Calculated properties

AgCl6CsInK (space group P4_2/mmc, #131) was studied in WC, where its electron effective mass m* equals 0.25 m0.
Within MACE-MPA-0 (machine-learned potential), ordered KTa0.5Nb0.5O3 (space group Fm-3m, #225) is found to have an E_f of -2.71 eV atom⁻¹.
MoN6Nb2Ti3 (space group P4/mmm, #123) was studied in r2SCAN meta-GGA, where its ρ equals 6.995 g/cm³, its average nearest-neighbor distance ⟨dNN⟩ equals 2.122 Å, its lattice parameter along the a axis equals 3.063 Å, its lattice constant c equals 12.89 Å and its average distance from the Mo site to its 6 nearest neighbors equals 2.184 Å.
ZrTi3O8 (space group C222) (+2.4% biaxial strain in the (100) plane) was studied in PET-OMat-S (machine-learned potential), where its atomic volume equals 12.7 Å3/atom.
AlCoNi (space group F-43m, #216) was studied in SevenNet-l3i5 (machine-learned potential), where its atomic volume equals 13.4 Å3/atom.
ordered Ge0.25Si0.75 (space group Pmn2_1, #31) was studied in DFT (PBEsol), where its atomic volume equals 20.6 Å3/atom.
AlBN2 (space group R3m, #160) ((0001) biaxial strain, ε = -2%) was studied in DFT (PBEsol), where its (0001) out-of-plane strain equals 0.599 %.
AlCu (space group Pm-3m, #221) was studied in DFT (PBE), where its atomic volume equals 13.4 Å3/atom. As measured, AlCu (C2/m) has a volume of 14.03 Å³/atom (diffraction).
Hg2MgSe6Zn3 (space group Cm, #8) was studied in DFT (PBEsol), where its atomic volume equals 25.0 Å3/atom.
Within SevenNet-l3i5 (machine-learned potential), ordered AgInSe1.75S0.25 (space group R3m, #160) is found to have a G_Hill of 9.41 GPa, a Young's modulus (Voigt–Reuss–Hill average) of 26.78 GPa, an elastic stiffness constant C11 of 88.06 GPa, an elastic stiffness constant C12 of 43.89 GPa, an elastic stiffness constant C13 of 44.11 GPa and an elastic stiffness constant C33 of 81.27 GPa.
Within HSE06@PBE, Pb2YInTe5 (space group P21) is found to have a calculated direct gap Eg,dir of 1.711 eV.
Within DFT (PBEsol), Bi2FeAlO6 (space group R-3) (-1% biaxial strain in the (0001) plane) (remark: doubtful) is found to have an electron effective mass m* of 2.80 m0.
Within MACE-MPA-0 (machine-learned potential), Al2RhRu (space group P4/mmm, #123) (+1% uniaxial deformation along [110]) is found to have an atomic volume of 13.6 Å3/atom.
Within r2SCAN meta-GGA, ordered Hf0.5Ti0.5O2 (space group P-4m2, #115) (under 12 GPa) is found to have an atomic volume of 9.8 Å3/atom.
Within PET-OMAD-S (machine-learned potential), La2NiS6Zn (space group R-3, #148) is found to have a bulk elastic modulus of 76 GPa.
Rb4SrSe2F2 (space group P4/mmm) was studied in PET-MAD-S 1.6+D3(BJ) (machine-learned potential), where its elastic stiffness constant C44 equals 9.07 GPa.
β-divanadium hydride (space group C2/m, #12) was studied in r2SCAN meta-GGA (remark: doubtful: it includes the strain energy of another functional's geometry), where its E_f equals -0.18 eV atom⁻¹.
Within DFT (PBE), AgCl6Cs2Sc (space group P4/mmm, #123) (remark: doubtful: it includes the strain energy of another functional's geometry) is found to have an E_f of -1.81 eV atom⁻¹.
Co3IrSi4 (space group R3) was studied in DFT (PBE), where its atomic volume equals 11.6 Å3/atom.
CoRuSb2Si2 (space group R3m, #160) ((0001) biaxial strain, ε = +0.5%) was studied in DFT (PBEsol), where its atomic volume equals 17.2 Å3/atom.
NZr3 (space group P6_322, #182) was studied in DFT-LDA, where its average DOS within approximately ±0.2 eV of the Fermi level equals 0.733 states/eV per atom.
Within DFT (PBE), Se2SnZn (space group I4/mcm, #140) is found to have an atomic volume of 23.0 Å3/atom.
Within SCAN, SnTa2Zn (space group Pmmm, #47) ((001) biaxial strain, ε = -0.8%) is found to have an average DOS within approximately ±0.2 eV of the Fermi level of 0.489 states/eV per atom.
Within MACE-MPA-0 (machine-learned potential), PbSrZr2O6 (space group Cmmm) is found to have an atomic volume of 14.5 Å3/atom.